PBE+D3(BJ) predicts that a neutral Se vacancy (next to 1 Mo and 2 W) in monoclinic MoS$_4$Se$_2$W$_2$ in Cm, monoclinic (27-atom supercell, referenced to the pure elements) has an E$_{form}$ of 2.8 eV.

As measured, CdS4Sc2 (spinel, Fd-3m) has an optical gap of 2.3 eV (optical absorption). HSE03 gives tetragonal CdS$_4$Sc$_2$ in I4$_1$/amd, tetragonal a calculated widest band gap in the vicinity of the Fermi level of 1.728 eV and a calculated ε(lowest unoccupied) − ε(highest occupied) of 1.728 eV.

GGA-PBEsol gives RuNbO4 in Cmmm a unit-cell edge length a of 6.493 Å, a b-axis lattice constant of 6.594 Å and a length of lattice vector c of 3.093 Å.

GGA-PBE gives the tetragonal Mo$_2$Nb$_2$W(101) surface in I4/mmm, tetragonal (9.4-Å-thick slab) a surface energy of 3.1 J/m².

PET-OMAD-S (machine-learned potential) predicts that SnBi in I-4m2 has a volume per atom of 30 A^3/atom.

Measurements on Sn3N4 (Fd-3m) find an ionisation energy of 5.9 eV (film). HSEsol predicts that the β-tin nitride(10$\bar{1}$0) surface (7.6-Å-thick slab) has an IP of 6.5 eV.

LDA predicts that Pb substituting for Ta (3-fold site) in Ta2NbN3 in P-6 (1 in 12) has a DOS within ~0.4 eV of E$_F$ of 0.161 states/eV per atom.

PBE+D3 gives an atomically thin sheet of 4H-tin disulfide in P6$_3$mc, hexagonal (2-layer stack) a cleavage energy of 0.3 J/m².

rSCAN predicts that the (010) surface of Sr3P4 in Fdd2 (4.3 Å film) (remark: doubtful: it includes the strain energy of another functional's geometry) has a surface energy of 0.6 J/m².

GGA-PBEsol gives a neutral S-on-Ag antisite defect in monoclinic AgPS$_3$ in C2/m, monoclinic (cell size N$_{atoms}$ = 30) an average outward displacement of the defect's nearest neighbors of 0.146 Å and a maximum displacement of a host atom from its unrelaxed position of 0.560 Å.

GGA-PBEsol gives a (0001) film of Al2O3 (about 11 Å thick) an IP of 6.6 eV.

GGA-PBE predicts that the trigonal CoIrRu(11$\bar{2}$0) surface in P3m1, trigonal (6.6-Å-thick slab) has a DOS within ~0.2 eV of E$_F$ of 1.313 states/eV per atom, a near-E$_F$ spin polarization of -7.62 % and a largest single-site spin moment (m$_{max}$) of 1.522 Bohr magnetons.

r²SCAN predicts that the orthorhombic rubidium aluminate(100) surface in Pna2$_1$, orthorhombic (8.5-Å-thick slab) has an electron affinity of 0.3 eV.

r²SCAN gives the orthorhombic GeO$_4$Si(100) surface in Pmn2$_1$, orthorhombic (8.3-Å-thick slab) an electron affinity of 5.5 eV.

GGA-PBEsol gives rhombohedral Al$_4$CuRu in R$\bar{3}$m, rhombohedral a DOS within ~0.2 eV of E$_F$ of 0.376 states/eV per atom.

PBE+D4 gives InGa2AsP2 in P4mm (remark: doubtful: it includes the strain energy of another functional's geometry) a formation energy per atom of 0.0 eV per atom.